Computed values

Within PBE, a sheet of Bi2As2Se3TeS2 (on the lattice of Bi2Sb2Se3TeS2) is found to have an electron affinity of 5.3 eV.
Measurements on Ag (Fm-3m) at ambient pressure find a volume of 17.05 Å³/atom (293 K, diffraction). Within LDA, fcc Ag (at 6 GPa) is found to have a volume of 15 Å³ per atom.
trigonal Zn3S2Se [No. 156] was studied in HSE06, where its computed smallest direct gap equals 2.818 eV.
Within PBEsol, In3GaP4 [P-43m] (-1.2% uniaxial strain along [110]) is found to have a lowest optical phonon at the zone centre (negative if imaginary) of 63.96 cm⁻¹.
Within PBEsol+D3, cubic ordered ZnTe0.25Se0.75 [No. 215] (at 2 GPa) is found to have a hole mass (harmonic mean over directions) of 0.196 m_e.
LaHfNO2 [I212121] was studied in PBEsol, where its electron effective mass equals 0.63 electron masses.
Within PBEsol, tetragonal CsV2P2 [No. 139] (remark: doubtful: it includes the strain energy of another functional's geometry) is found to have a formation energy of -0.5 eV per atom.
α′-Ag3In (+0.8% biaxial strain in the (111) plane) was studied in PET-OMAD-S (machine-learned potential), where its lowest optical phonon at the zone centre (negative if imaginary) equals 90.16 cm⁻¹.
cubic SrSnO3 [Pm-3m] was studied in PBEsol (remark: doubtful), where its hole mass (harmonic mean over directions) equals 1.002 m_e.
tetragonal PbGeSi14 [No. 111] was studied in HSE06, where its computed band gap equals 0.5 eV.
hexagonal InP [No. 194] was studied in PBEsol, where its density of states within about 0.2 eV of the Fermi level equals 0.361 states/eV per atom, its mean Fermi velocity equals 6.834 10⁵ m/s and its energy relative to the wurtzite structure equals 245.0 meV/atom.
Within PBEsol, orthorhombic Hf2Mo2CN [No. 65] (+3% biaxial strain in the (010) plane) is found to have a lattice constant a of 7.182 Å, a lattice constant b of 7.416 Å, a lattice constant c of 3.205 Å, a density of 11.19 g/cm³, a mean distance to the nearest neighbour of 2.168 Å and a shortest distance from Mo to its first shell of neighbours of 2.150 Å.
cubic GdIr3 [No. 221] was studied in r2SCAN, where its density of states within about 0.2 eV of the Fermi level equals 0.938 states/eV per atom, its mean Fermi velocity equals 4.444 10⁵ m/s, its spin polarisation near the Fermi level equals 11.94 % and its largest spin moment on one atom equals 6.976 μB.
NaLiSO [P3m1] was studied in HSE06, where its computed smallest direct gap equals 1.515 eV.
Within PBE+D3(BJ), hexagonal AlB2As3 [No. 187] (at 8 GPa) is found to have a lattice constant a of 3.318 Å, a lattice constant c of 19.57 Å, a density of 4.864 g/cm³, a mean distance to the nearest neighbour of 2.056 Å, a shortest distance from B to its first shell of neighbours of 1.916 Å and a longest distance from B to its first shell of neighbours of 2.082 Å.
Within PBE, trigonal ordered MoSe0.5Te1.5 [No. 156] (+1.5% biaxial strain in the (0001) plane, other dimensions held) is found to have a computed band gap of 0.4 eV.